{"compound": "rhombohedral Cd₃Mg₂SSe₄", "space_group": "R3m", "method": "r2SCAN", "formation energy [eV per atom]": -1.06}
{"compound": "trigonal LiCsGeF₆", "space_group": "P312", "method": "SevenNet-l3i5 (machine-learned potential)", "formation energy [eV per atom]": -2.79}
{"compound": "AgAuAl2S4", "space_group": "I-4", "method": "PBEsol+D3", "formation energy [eV per atom]": -0.78}
{"compound": "monoclinic Sn₂LaKO₆", "space_group": "C2/m", "method": "MACE-MPA-0 (machine-learned potential)", "formation energy [eV per atom]": -2.18}
{"compound": "trigonal CrAg₂O₂", "space_group": "P-3m1", "method": "HSE06", "formation energy [eV per atom]": -1.22}
{"compound": "orthorhombic GaSc₂Y₃N₆", "space_group": "Cmmm", "method": "PBEsol", "formation energy [eV per atom]": -1.52}
{"compound": "TaNbAs2P2", "space_group": "P-1", "method": "TM", "formation energy [eV per atom]": -0.67}
{"compound": "tetragonal AlPt₃", "space_group": "I4/mcm", "expt.": "AlPt3 (P4/mbm): formation enthalpy = -280 kJ/mol (quoted from the de Boer 1988 and Pretorius 1991 compilations)", "method": "r2SCAN", "formation energy [eV per atom]": -0.73}
{"compound": "MnZn6CoN2", "space_group": "I4/mmm", "method": "PBEsol", "remark": "doubtful", "formation energy [eV per atom]": 0.20}
{"compound": "AgAuGa2Se4", "space_group": "P2/m", "method": "WC", "formation energy [eV per atom]": -0.30}
{"compound": "orthorhombic Sr₈SbAs₃", "space_group": "Amm2", "method": "rSCAN", "remark": "doubtful: it includes the strain energy of another functional's geometry", "formation energy [eV per atom]": -1.02}
{"compound": "monoclinic Ga₂Ba₂O₅", "space_group": "C2/m", "method": "r2SCAN", "formation energy [eV per atom]": -2.45}
{"compound": "La3YSe4", "space_group": "Pm-3m", "method": "PBEsol", "formation energy [eV per atom]": -1.96}
{"compound": "CsRbInBr5", "space_group": "Pmmm", "method": "PBEsol", "formation energy [eV per atom]": -1.47}
{"compound": "orthorhombic Rb₂AsPSe₆", "space_group": "Imm2", "method": "PBEsol", "formation energy [eV per atom]": -0.44}
{"compound": "orthorhombic Pt₃Nb₂", "space_group": "Immm", "method": "MACE-MPA-0 (machine-learned potential)", "formation energy [eV per atom]": -0.65}
{"compound": "monoclinic Al₅N₂PAs₂", "space_group": "Cm", "method": "PBEsol", "formation energy [eV per atom]": -0.63}
{"compound": "trigonal Zn₂MgSrGe₂", "space_group": "P-3m1", "method": "SCAN", "formation energy [eV per atom]": -0.38}
{"compound": "monoclinic In₂HgCu₂S₅", "space_group": "Cm", "method": "BEEF-vdW", "formation energy [eV per atom]": -0.44}
{"compound": "trigonal Ti₃S₃SeTe₂", "space_group": "P31m", "method": "rev-vdW-DF2", "formation energy [eV per atom]": -1.23}
{"compound": "SrMg3Cd2", "space_group": "P6/mmm", "method": "PBEsol", "formation energy [eV per atom]": -0.18}
{"compound": "NaCu2VSe4", "space_group": "P-42m", "method": "r2SCAN+SOC", "formation energy [eV per atom]": -0.73}
{"compound": "orthorhombic PdNb₅", "space_group": "Cmmm", "method": "HSE06", "formation energy [eV per atom]": -0.13}
{"compound": "tetragonal Hg₂Au₃", "space_group": "I4/mmm", "method": "mBEEF", "remark": "doubtful: it includes the strain energy of another functional's geometry", "formation energy [eV per atom]": 0.13}
{"compound": "CsRbTe2", "space_group": "Pmc21", "method": "SCAN+rVV10", "formation energy [eV per atom]": -1.01}
{"compound": "tetragonal AuCuPdTi", "space_group": "I-4m2", "method": "revTPSS", "remark": "doubtful: it includes the strain energy of another functional's geometry", "formation energy [eV per atom]": -0.37}
{"compound": "Hf2InGa", "space_group": "Amm2", "method": "PET-OMat-S (machine-learned potential)", "formation energy [eV per atom]": -0.25}
{"compound": "tetragonal SnGe₇", "space_group": "I-42m", "method": "r2SCAN+SOC", "remark": "doubtful: it includes the strain energy of another functional's geometry", "formation energy [eV per atom]": 0.02}
{"compound": "hexagonal RuMoNbC", "space_group": "P-6m2", "method": "HSE06", "formation energy [eV per atom]": -0.22}
{"compound": "triclinic Bi₃AsO₄F₄", "space_group": "P1", "method": "rVV10", "formation energy [eV per atom]": -1.83}
{"compound": "titanite-type CaGe2O5", "space_group": "C2/c", "method": "SevenNet-0 (machine-learned potential)", "formation energy [eV per atom]": -2.12}
{"compound": "orthorhombic Cu₃TiSc₂", "space_group": "Cmmm", "method": "MACE-MPA-0 (machine-learned potential)", "formation energy [eV per atom]": -0.19}